Computed values

ordered Ba0.5Ca0.5Ag2S2 (C2/m) by DD-RSH-CAM => calculated min. direct gap 2.127 eV
Cu2CdSnS2Se2 (C2), (001) plane strained biaxially by +1.5%, remaining dimensions unchanged by r2SCAN+rVV10 (remark: doubtful: the gap is so narrow that the bands may be crossed or inverted) => calculated min. direct gap 0.032 eV
SrIn2O4 (P21) by HSE => calculated min. direct gap 2.978 eV; vs experimental value: SrIn2O4 (orthorhombic, Pnma): band gap = 3.67 eV (powder, diffuse reflectance)
Mg3Cd2HgSe6 (P3m1) by HSE => calculated min. direct gap 1.494 eV
CaTiF6 (Fm-3m) by PBEsol+U => calculated min. direct gap 5.145 eV
BiGaWO6 (P312) by r2SCAN+D3(BJ) => calculated min. direct gap 2.046 eV
In2AlP2Sb (Cm) by PBE0 => calculated min. direct gap 1.749 eV
BaMg2AsSb (P3m1) by PBEsol+D3 => calculated min. direct gap 1.057 eV
NaIO3 (R3m) by r²SCAN => calculated min. direct gap 2.752 eV
ordered Cd0.25Zn0.75O (R3m) by vdW-DF3-opt2 (remark: doubtful: the gap is so narrow that the bands may be crossed or inverted) => calculated min. direct gap 0.068 eV; vs experimental value: Cd0.25Zn0.75O (alloy, P63mc): band gap = 2.46 eV (film, near-band-edge luminescence)
ordered In0.75Al0.25As0.5Sb0.5 (Pmm2), uniaxially strained by +1% along [010] by r2SCAN0 => calculated min. direct gap 1.401 eV
Ge4RuP4 (P1), biaxial ε_∥ = -1.5%, (001) plane by HSE => calculated min. direct gap 2.014 eV, ΔE vs. the undeformed cell 6.147 meV atom⁻¹, mean in-plane stress (negative in compression) -3.722 GPa